Computed values

Stillinger-Weber (force field) predicts that rhombohedral CdHgS<sub>4</sub>Zn<sub>2</sub> (R3m) (uniaxially strained by -4.5% along [11-20]) has an atomic volume of 22 Å^3/atom. BEEF-vdW gives tetragonal AuBa<sub>2</sub>Ca (P4/mmm) an atomic volume of 43 Å^3/atom. DFT-HSE06 predicts that InAu2Bi (Pm) (remark: doubtful: it relaxed to a cell whose proportions differ from the given one's by over 8%) has an atomic volume of 23 Å^3/atom. PET-OMAD-S (machine-learned potential) predicts that orthorhombic AsCaMgSbSr (Cmc2<sub>1</sub>) has an atomic volume of 29 Å^3/atom. DFT-PBEsol gives hexagonal HfMgZn<sub>4</sub> (P6/mmm) an atomic volume of 16 Å^3/atom. DFT-r2SCAN predicts that triclinic GeMg<sub>2</sub>O<sub>10</sub>Si<sub>3</sub> (P-1) has an atomic volume of 10 Å^3/atom. PET-MAD-S 1.6 (machine-learned potential) predicts that CdAl4As4S (R3m) has an atomic volume of 23 Å^3/atom. DFT-HSE06 gives hexagonal nickel germanide (NiGe) (P6/mmm) an atomic volume of 14 Å^3/atom. As measured, NiGe (Pnma) has a volume of 13.40 Å³/atom (diffraction). DFT-PBEsol gives tetragonal AgAlO<sub>4</sub>Si (I-4) an atomic volume of 13 Å^3/atom. SevenNet-0 (machine-learned potential) predicts that γ′-tetracobalt nitride (ε<sub>biax</sub> = -3% in the (111) plane) has an atomic volume of 10 Å^3/atom. DFT-r2SCAN gives tetragonal AgCuTi<sub>2</sub> (P4mm) an atomic volume of 15 Å^3/atom. PET-MAD-S 1.6 (machine-learned potential) gives rhombohedral AuBa<sub>2</sub>ClO<sub>2</sub> (R-3m) an atomic volume of 26 Å^3/atom. DFT-PBEsol gives cubic Cu<sub>3</sub>Pt (Pm-3m) (uniaxially strained by +2% along [110]) an atomic volume of 12 Å^3/atom. DFT (LDA) gives orthorhombic Be<sub>3</sub>MgSe<sub>3</sub>Te (Pmm2) an atomic volume of 20 Å^3/atom. SCAN+rVV10 gives hexagonal RbS<sub>2</sub>Tl (P-6m2) an atomic volume of 31 Å^3/atom. r2SCAN+D4 gives CdSiN2 (I-42d) an atomic volume of 12 Å^3/atom. r2SCAN+rVV10 gives orthorhombic Cd<sub>3</sub>PbTe<sub>4</sub> (Pmm2) an atomic volume of 37 Å^3/atom. PET-OMat-S (machine-learned potential) gives monoclinic lead(IV) oxide (PbO<sub>2</sub>) (C2/m) (uniaxially strained by +1% along [010]) an atomic volume of 16 Å^3/atom. As measured, unstrained PbO2 (P42/mnm) has a volume of 13.88 Å³/atom (diffraction). r2SCANh+SOC gives CdZn4Se4Te (R3m) (at 2 GPa) an atomic volume of 24 Å^3/atom. r2SCAN+D3(BJ) gives monoclinic AgPd (C2/m) an atomic volume of 16 Å^3/atom. DFT-r2SCAN gives monoclinic AgAuGa<sub>4</sub>In<sub>2</sub>La<sub>2</sub> (C2) (ε<sub>biax</sub> = +0.8% in the (001) plane) an atomic volume of 22 Å^3/atom. SG4 gives monoclinic CdPb<sub>3</sub>Sn<sub>2</sub>Te<sub>6</sub> (C2/m) an atomic volume of 31 Å^3/atom. PET-OMat-S (machine-learned potential) predicts that trigonal AgH<sub>6</sub>LiNaRh (P3m1) has an atomic volume of 12 Å^3/atom. EAM (force field) gives orthorhombic CuNi<sub>2</sub>Ta (Pmmm) (remark: doubtful: it relaxed to a cell whose proportions differ from the given one's by over 8%) an atomic volume of 12 Å^3/atom. EAM (force field) predicts that Ti2TaAl3 (Pmmm) (remark: doubtful: it relaxed to a cell whose proportions differ from the given one's by over 8%) has an atomic volume of 18 Å^3/atom. DFT-PBEsol gives tetragonal OPScZn (P4/nmm) an atomic volume of 14 Å^3/atom. HSE03 gives tetragonal AsLaPt (I4<sub>1</sub>md) an atomic volume of 23 Å^3/atom. DFT-PBEsol predicts that orthorhombic Al<sub>4</sub>AsP<sub>2</sub>Sb (Amm2) has an atomic volume of 23 Å^3/atom. DFT-PBEsol gives tetragonal HfInN<sub>2</sub> (P4/mmm) an atomic volume of 12 Å^3/atom. AM05 predicts that tetragonal Ga<sub>3</sub>LaNi (I4mm) has an atomic volume of 18 Å^3/atom. DFT-PBEsol gives orthorhombic AsCdP (I2<sub>1</sub>2<sub>1</sub>2<sub>1</sub>) an atomic volume of 23 Å^3/atom. r2SCAN-L predicts that PtPd2 (Cmcm) (-3% uniaxial strain along [001]) has an atomic volume of 15 Å^3/atom.